[HSE06+D3] Na4Sn2Sb2IBr (R3m): average volume per atom = 28.9 A^3/atom
[r2SCAN] Ca2HfO4 (Pbam, #55): average volume per atom = 13.1 A^3/atom
[r2SCAN] Cu3Au3Nb2Se8 (P222, #16): average volume per atom = 25.1 A^3/atom
[HSE06+D3] GaSeCl (Pmn21, #31): average volume per atom = 25.1 A^3/atom
[r²SCAN+rVV10] Zr(CN2)2 (Pbcn): average volume per atom = 14.8 A^3/atom
[r²SCAN+rVV10] PbBiSe3 (R3m): average volume per atom = 28.2 A^3/atom
[r2SCAN] KBa2SrTi2Ta2O12 (P63/mmc, #194): average volume per atom = 13.2 A^3/atom
[HSE06] NaSm3SiS7 (P63): average volume per atom = 21.2 A^3/atom
[r2SCAN] β-CuAlO2: average volume per atom = 11.0 A^3/atom; vs experiment: CuAlO2 (R-3m): volume = 10.04 Å³/atom (diffraction)
[r2SCAN] Hf3Ti (P-6m2, #187): average volume per atom = 21.0 A^3/atom
[r²SCAN+U] Bi2FeScO6 (P21, #4): average volume per atom = 13.1 A^3/atom
[optB86b-vdW] CsSi2 (P-3m1, #164): average volume per atom = 28.4 A^3/atom
[r2SCAN] BaCaLa2O2F6 (P4mm, #99): average volume per atom = 16.3 A^3/atom
[r²SCAN+rVV10] Mg4Se3S (R3m, #160): average volume per atom = 25.1 A^3/atom
[r²SCAN+U] CdNiO2 (R-3m, #166): average volume per atom = 11.0 A^3/atom
[r2SCAN] Au6Sn5 (C2/c, #15): average volume per atom = 22.7 A^3/atom
[r2SCAN] Mg6Zn2NiO9 (P-3m1): average volume per atom = 9.4 A^3/atom
[r2SCAN] AlN (R-3c): average volume per atom = 15.9 A^3/atom; vs experiment: AlN (P63mc): volume = 10.43 Å³/atom (diffraction)
[r2SCAN] LiPt3O6 (Cmmm): average volume per atom = 11.2 A^3/atom
[r²SCAN+U] TlPbCuSiO4 (P21, #4): average volume per atom = 16.5 A^3/atom
[r²SCAN+rVV10] Rb6PdGe4Cl24 (C2/m, #12): average volume per atom = 28.6 A^3/atom
[r²SCAN+rVV10] MoTeSe (Pm): average volume per atom = 23.6 A^3/atom
[r2SCAN] Mn4GeSi3 (R3, #146): average volume per atom = 12.2 A^3/atom
[HSE06+D3] TiO2-II: average volume per atom = 9.9 A^3/atom; vs experiment: TiO2 (P42/mnm): volume = 10.39 Å³/atom (diffraction)